A neutral K vacancy in KInS2 in R-3m (28-atom cell) was studied in DFT-PBE, where its average outward breathing displacement of the defect's nearest neighbours equals 0.019 Å and its max. displacement of host atoms equals 0.123 Å. Within DFT-PBEsol, Sb substituting for W (Sb_W) (next to 6 Se) in WSSe in P-6m2 (substitution level 1/12) (remark: doubtful: it includes the strain energy of another functional's geometry) is found to have a ΔE_sub of 5.0 eV. In the lab, Ni (Fm-3m) shows a saturation moment per atom of 0.604 μB (fcc, 0 K). Within WC, fcc Ni is found to have a magnetization M of 0.6 μB/atom. Within DFT-PBE, Nb6O3Si2C in C2 is found to have an average DOS within approximately ±0.4 eV of the Fermi level of 0.458 states/eV per atom. Within PBE+D3(BJ), ZnPb3O4 in P4mm is found to have a lattice constant a of 4.018 Å and a cell length c of 9.101 Å. TaNb2MoAs8 in Cm was studied in SCAN, where its average DOS within approximately ±0.4 eV of the Fermi level equals 0.269 states/eV per atom. A (110)-oriented surface of Li2ZnGe in F-43m (d_slab = 6.5 Å) was studied in DFT (LDA) (remark: doubtful: it includes the strain energy of another functional's geometry), where its surface formation energy equals 1.0 J/m2. Within DFT-PBEsol, Si substituting for Al (Si_Al) (next to 8 Al and 4 Ga) in ordered Ga0.25Al0.75 in Cmmm (substitution level 1/24) is found to have a lattice constant a of 5.641 Å, a unit-cell edge length b of 8.195 Å, a cell length c of 2.828 Å, a mean distance between the dopant and its 12 nearest neighbours of 2.842 Å and a lattice volume change on a per-atom basis of -0.350 %. A freestanding sheet of ordered WTe0.25S1.75 was studied in DFT-PBEsol (remark: doubtful), where its E_vac − E_VBM equals 5.6 eV. A freestanding sheet of ordered MoS0.25Se1.75 in Cm (N = 2 layers) was studied in r2SCAN+D3(BJ), where its cleavage energy equals 0.5 J/m2. Within PET-OMat-S (machine-learned potential), AgAl in P-6m2 is found to have a formation enthalpy of -0.1 eV/atom. MgCd5SSe2Te3 in Cm was studied in DFT-PBE, where its mean atomic volume equals 32 Å3/atom. In experiments on InTe (P63/mmc), the band gap is 1.8 eV (film, 2 layers, scanning tunnelling spectroscopy). A sheet of InTe in P63/mmc (3 layers) was studied in DFT-HSE06, where its computed band gap equals 1.3 eV. Within DFT-PBEsol, the (010) surface of RuIrO4 in Cmmm (12.6 Å film) is found to have an average DOS within approximately ±0.2 eV of the Fermi level of 0.562 states/eV per atom. A freestanding sheet of MgCl2 in Pmma (1-layer-thick film) was studied in DFT (LDA), where its electron effective mass equals 2.33 m0. As measured, NbC (Fm-3m) has a density of 7780 kg/m³ (298 K). NbC in P63/mmc was studied in DFT-PBE, where its lattice constant a equals 3.113 Å, its cell length c equals 5.355 Å, its ρ_calc equals 7.751 g cm⁻³, its average nearest-neighbor distance ⟨dNN⟩ equals 2.241 Å and its average distance d_avg from C to the 6 nearest atoms equals 2.241 Å. Within DFT-PBE, CuPt-ordered Ga2AsSb in R3m is found to have a mean atomic volume of 27 Å3/atom. A freestanding sheet of VCrBr6 was studied in DFT-PBEsol, where its maximum local spin moment equals 2.922 μ_B. Within DFT-PBEsol, a neutral Ge-on-Sn antisite in Si4Ge3Sn in Cm (32-atom cell, from the pure elements) is found to have an E_form of -0.4 eV. PtCuTe2 in P4/mmm was studied in DFT-r2SCAN, where its lattice constant a equals 3.905 Å, its cell length c equals 5.507 Å, its ρ_calc equals 10.16 g cm⁻³, its average nearest-neighbor distance ⟨dNN⟩ equals 2.753 Å and its average distance d_avg from Te to the 6 nearest atoms equals 2.758 Å. A neutral Sn interstitial in SnMgO2 in P21/m (32-atom cell, from the pure elements) was studied in PBE+D3(BJ) (remark: doubtful: it includes the strain energy of another functional's geometry), where its E_form equals 2.2 eV. Within DFT (LDA), SnGeS3Se in C2/m is found to have a computed energy gap between occupied and unoccupied states of 0.050 eV. In experiments on GeSe0.5S0.5 (alloy, Pnma), the band gap is 1.28 eV (optical absorption). ordered GeSe0.5S0.5 in Pmc21 was studied in DFT-HSE06, where its computed band gap equals 1.5 eV. A (11-20)-oriented surface of NaYF4 in R-3m (d_slab = 7.9 Å) was studied in PBE0@PBE, where its CBM depth below vacuum equals 0.9 eV.